DFT results

formula  space group  case  measured  method  result
Ag2CuIn4  C2/m  at 3 GPa  -  LDA  N(E) within ~0.2 eV of E<sub>F</sub> 0.360 states/eV per atom
orthorhombic CO<sub>2</sub>  Pnma, no. 62  under 1 GPa pressure  CO2 (Pa-3) at ambient pressure: volume 14.82 Å³/atom (150 K, diffraction)  LDA  cell volume per atom 12 Å³ per atom